Computed values

[PBEsol] BaSrHfTiO6 (F-43m): lattice constant a = 8.052 Å, density = 6.963 g/cm³, mean distance to the nearest neighbour = 2.151 Å, shortest distance from Sr to its first shell of neighbours = 2.847 Å, longest distance from Sr to its first shell of neighbours = 2.847 Å
[PBEsol] NiAgCu2 (P21/m), -2% biaxial strain in the (010) plane: lattice constant a = 4.455 Å, lattice constant b = 2.699 Å, lattice constant c = 8.326 Å, density = 9.905 g/cm³, mean distance to the nearest neighbour = 2.477 Å, shortest distance from Ag to its first shell of neighbours = 2.599 Å
[PBE] Fe2Co3Ni3 (P-4m2): lattice constant a = 3.558 Å, lattice constant c = 6.998 Å, density = 8.706 g/cm³, mean distance to the nearest neighbour = 2.488 Å
[PBEsol] NbOSe, free-standing 2D crystal: lattice constant a = 3.182 Å, mean distance to the nearest neighbour = 2.250 Å, height between the outermost atoms = 2.799 Å
[PBE+D3(BJ)] AlB3N4 (Imm2), pressurized to 6 GPa: lattice constant a = 2.619 Å, lattice constant b = 11.84 Å, lattice constant c = 4.683 Å, density = 2.639 g/cm³, mean distance to the nearest neighbour = 1.491 Å, shortest distance from N to its first shell of neighbours = 1.358 Å
[PBE] CdHg3S2Se2 (P3m1), pressurized to 8 GPa: lattice constant a = 4.140 Å, lattice constant c = 13.54 Å, density = 7.735 g/cm³, mean distance to the nearest neighbour = 2.521 Å, mean distance from the Hg site to its 4 nearest neighbours = 2.539 Å
[PBEsol] ordered Ge0.625Si0.375 (P3m1), uniaxially strained by +1.2% along [1-100]: lattice constant a = 3.966 Å, lattice constant c = 12.89 Å, density = 4.264 g/cm³, mean distance to the nearest neighbour = 2.402 Å, shortest distance from Ge to its first shell of neighbours = 2.390 Å, longest distance from Ge to its first shell of neighbours = 2.470 Å
[PBEsol] PtVGeSi (Pm), (001)-plane biaxial strain: -1.5%: lattice constant a = 5.628 Å, lattice constant b = 3.212 Å, lattice constant c = 6.494 Å, density = 9.812 g/cm³, mean distance to the nearest neighbour = 2.456 Å, shortest distance from Pt to its first shell of neighbours = 2.364 Å
[PBEsol] Ni2Cu (I4/mmm), (001)-plane biaxial strain: -1%: lattice constant a = 2.444 Å, lattice constant c = 10.65 Å, density = 9.448 g/cm³, mean distance to the nearest neighbour = 2.430 Å, shortest distance from Ni to its first shell of neighbours = 2.424 Å, longest distance from Ni to its first shell of neighbours = 2.504 Å
[PBEsol] NaCuO (I4/mmm), (001)-plane biaxial strain: +1%: lattice constant a = 8.836 Å, lattice constant c = 4.666 Å, density = 3.739 g/cm³, mean distance to the nearest neighbour = 2.003 Å, shortest distance from Na to its first shell of neighbours = 2.351 Å, longest distance from Na to its first shell of neighbours = 2.392 Å [experiment: unstrained NaCuO (I4/mmm): a = 8.861, c = 4.666 Å (diffraction)]
[PBE] MgAg2In (Fm-3m), uniaxially strained by -1.5% along [111]: lattice constant a = 6.750 Å, density = 7.666 g/cm³, mean distance to the nearest neighbour = 2.885 Å, shortest distance from Ag to its first shell of neighbours = 2.882 Å, longest distance from Ag to its first shell of neighbours = 2.936 Å, mean transverse strain = 0.312 %
[PBEsol] In3NAsSb (P3m1), +0.8% biaxial strain in the (0001) plane: lattice constant a = 4.138 Å, lattice constant c = 20.75 Å, density = 5.989 g/cm³, mean distance to the nearest neighbour = 2.450 Å, shortest distance from Sb to its first shell of neighbours = 2.731 Å, longest distance from Sb to its first shell of neighbours = 2.892 Å
[r2SCAN+rVV10] TiTaS2Te2 (P-6m2), pressurized to 1 GPa: lattice constant a = 3.446 Å, lattice constant c = 13.12 Å, density = 6.750 g/cm³, mean distance to the nearest neighbour = 2.621 Å, mean distance from the Ta site to its 6 nearest neighbours = 2.500 Å
[PBEsol] Te-I: lattice constant a = 4.314 Å, lattice constant c = 5.962 Å, density = 6.616 g/cm³, mean distance to the nearest neighbour = 2.911 Å, shortest distance from Te to its first shell of neighbours = 2.911 Å, longest distance from Te to its first shell of neighbours = 2.911 Å [experiment: a = 4.457, c = 5.927 Å (hexagonal), density 6.24 g/cm³ (hexagonal (trigonal symmetry), 298 K)]
[PBEsol] wurtzite CdTe, (0001)-plane biaxial strain: +0.5%: lattice constant a = 4.608 Å, lattice constant c = 7.491 Å, density = 5.786 g/cm³, mean distance to the nearest neighbour = 2.818 Å, shortest distance from Te to its first shell of neighbours = 2.818 Å, longest distance from Te to its first shell of neighbours = 2.818 Å [experiment: unstrained CdTe (wurtzite, P63mc): a = 4.57, c = 7.47 Å (298 K), density 5.9 g/cm³ (300 K)]
[PBEsol] rhombohedral Sb, (0001)-plane biaxial strain: -1%: lattice constant a = 4.284 Å, lattice constant c = 11.17 Å, density = 6.834 g/cm³, mean distance to the nearest neighbour = 2.920 Å, shortest distance from Sb to its first shell of neighbours = 2.920 Å, longest distance from Sb to its first shell of neighbours = 3.291 Å [experiment: unstrained Sb (trigonal, R-3m): a = 4.307, c = 11.273 Å, density 6.691 g/cm³ (single crystal, 298 K)]